Simulation summary

Within AM05, L12 Cu3Au in Pm-3m (on the lattice of Co3Au) is found to have a bulk modulus B_0 of 224 GPa. In experiments on unstrained Cu3Au (Pm-3m), the bulk modulus is 152 GPa.

Within EAM (force field), Cu2AgCo5 in Pm is found to have a bulk modulus B_0 of 142 GPa.